Computed values

Formula, Symmetry, System, expt., Theory, Remark, Result
B5PBi2Sb2, Imm2, -, -, BLYP, -, volume 19.2 Å3/atom
ordered Sn0.25Ge0.375Si0.375, Amm2, -, -, HSE06, -, calculated minimum direct band gap 0.442 eV
Mg2Sc2Pt3, R-3m, -3% isotropic strain within the (0001) plane, -, r2SCAN, -, density of states within about 0.2 eV of the Fermi energy 0.488 states/eV per atom; strain energy 21.42 meV/atom; mean in-plane normal stress in the tension-positive convention -6.158 GPa
ordered InSbS1.5Te1.5, P2/m, sheared by +2.4% between the [100] and [010] axes, -, TM, -, density of states within about 0.2 eV of the Fermi energy 0.223 states/eV per atom
Na2UF8, I4/mmm, -, -, PBEsol+SOC, -, volume 14.8 Å3/atom
calcium zirconium oxide (CaZrO3), P4/mbm, -, "CaZrO3 (Pnma): formation enthalpy -1767 kJ/mol, or -3.662 eV/atom (298 K, Kubaschewski's thermochemical tables)", HSE06, -, formation energy -3.40 eV atom⁻¹
Ruddlesden-Popper Sr2TiO4, I4/mmm, -, "a = 3.885, c = 12.59 Å (powder diffraction), density 4.7 g/cm³", PBEsol, -, lattice constant a 3.876 Å; cell parameter along the c axis 12.52 Å; crystal density 5.069 g/cm³; average distance from each atom to its closest neighbor 2.100 Å; minimum distance from Sr to its nearest neighbors 2.459 Å; largest Sr–ligand distance in the first coordination shell 2.746 Å
VP4, C2/c, -, -, PET-MAD-S 1.6 (machine-learned potential), -, volume 15.7 Å3/atom
C14H4Br10, P-1, at a pressure of 2 GPa, -, DD-RSH-CAM, -, calculated minimum direct band gap 4.708 eV
Ti8Fe3Ag, P4/mmm, -, -, PBEsol, -, formation energy -0.23 eV atom⁻¹
ordered In0.6Al0.4P, R3m, "(11-20) plane strained biaxially by -3%, remaining dimensions unchanged", -, PBEsol, -, direction-averaged hole mass mh (harmonic mean) 0.265 m₀; strain energy 24.45 meV/atom; mean in-plane normal stress in the tension-positive convention -5.927 GPa
CoAu3, Pm-3m, -, -, HSE06, not the ground state, formation energy -0.06 eV atom⁻¹
CdPb4S5, I4/mmm, -1% uniaxial strain along [100], -, PBEsol, -, direction-averaged hole mass mh (harmonic mean) 0.197 m₀; strain energy 0.519 meV/atom; uniaxial stress (tension positive) -0.629 GPa
HfSnSe2Te2, P3m1, -, -, rev-vdW-DF2, -, formation energy -0.62 eV atom⁻¹
CaMg2Ir, Cmcm, +1% biaxial strain in the (001) plane, -, PET-OMAD-S (machine-learned potential), -, volume 21.8 Å3/atom
Sr2RhPt3Si4, P-4m2, -, -, HSE06, -, minimum optical phonon frequency ω_min at the Γ point (imaginary modes negative) 72.67 1/cm
ScTiCu, P-62m, -, -, r2SCAN+rVV10, -, volume 17.6 Å3/atom
B2Al2NP3, P3m1, uniaxial strain ε = +1% along [11-20], -, AM05, -, calculated E_gap 0.00 eV
HfSn2S2Te2Se2, C2/m, -, -, r2SCAN+D3(BJ), doubtful: it includes the strain energy of another functional's geometry, formation energy -0.66 eV atom⁻¹
InYGa, P-62m, -, -, HSE06, doubtful: it includes the strain energy of another functional's geometry, formation energy -0.60 eV atom⁻¹
C3H5AuClN, P21/m, at a pressure of 1 GPa, -, rVV10, -, calculated minimum direct band gap 3.334 eV
stannite Cu2CdSiTe4, I-42m, -4.5% biaxial strain in the (100) plane, -, HSE06, -, calculated E_gap 1.14 eV
HfZn3AlGa2, C2/m, C2/m order with 67% unlike pairs, -, r2SCAN, -, volume 17.7 Å3/atom
copper(II) niobate (CuNb2O6), C2/m, -, -, PBEsol, not the ground state, minimum optical phonon frequency ω_min at the Γ point (imaginary modes negative) -104.4 1/cm
Rh2ZnPdBi8, Cmmm, -, -, r2SCAN, -, crystal density 10.87 g/cm³; average distance from each atom to its closest neighbor 2.908 Å
GaSnO3, P-31m, -, -, SevenNet-0 (machine-learned potential), -, isotropic shear modulus μ (Hill approximation) 22.69 GPa; E_VRH 62.55 GPa; C11 175.8 GPa; C12 78.53 GPa; C13 42.42 GPa; C33 119.2 GPa
Ti3Mo5, P4/mmm, -, -, EAM (force field), -, θD from the mean sound velocity 449.0 K
Al4GaN4As, I-4m2, uniaxial strain ε = -1.5% along [001], -, MVS, -, density of states within about 0.2 eV of the Fermi energy 0.088 states/eV per atom
B2 VRu, Pm-3m, P4/mmm starting geometry, volume 13.50 Å³/atom (diffraction), r2SCAN, -, volume 13.4 Å3/atom
C16H12N8Te2, P-1, -, -, HSE06+D3(BJ), -, calculated minimum direct band gap 2.747 eV
Ti2FeF9, P-3m1, -, -, TM, -, net magnetic moment μ 0.25 μ_B/atom
VFeNi2, P4/mmm, "+1% biaxial strain in the (001) plane, other dimensions held", -, PBEsol, doubtful, average distance from each atom to its closest neighbor 2.466 Å; minimum distance from V to its nearest neighbors 2.466 Å; largest V–ligand distance in the first coordination shell 2.524 Å